DFT results

PET-OMAD-S (machine-learned potential) gives LiNbO3-type zinc metatitanate (uniaxial [0001] strain of +2.4%) a cell volume per atom of 10.3 Å³/atom.
MVS predicts that ZrFe₄Al₈ intermetallic (I4/mmm, tetragonal) (at 5 GPa) has a magnetic moment of 0.59 Bohr magnetons per atom.
DFT-PBEsol predicts that Sr₄GeTeSe₄ (I4/m, tetragonal) has a cell volume per atom of 29.5 Å³/atom.
PET-OMat-S (machine-learned potential) predicts that Mn4Co8ZnIn3 (Pm-3m) (-0.5% biaxial strain in the (110) plane) has an elastic strain energy of 0.592 meV atom⁻¹ and a mean in-plane stress σ∥ (positive = tensile) of -1.486 GPa.
DFT-r2SCAN gives MgGe₂O₅ (Cmcm, orthorhombic) (remark: doubtful) a directionally averaged hole effective mass (harmonic mean) of 2.106 m_0.
r2SCAN0 gives Cu2HgSnS2Se2 (Fmm2) a calculated energy band gap of 1.42 eV.
DFT-PBEsol predicts that strontium calcium fluoride (SrCaF₄) (P4/mmm, tetragonal) (-3% (001) biaxial strain, out-of-plane dimension fixed) has a calculated min. direct gap of 7.268 eV.
MS2 predicts that magnesium orthosilicate (P3̄m1, trigonal) (-1.6% isotropic strain within the (0001) plane) has a cell volume per atom of 10.1 Å³/atom. In the lab, unstrained Mg2SiO4 (Pnma) shows a volume of 10.36 Å³/atom (295 K, diffraction).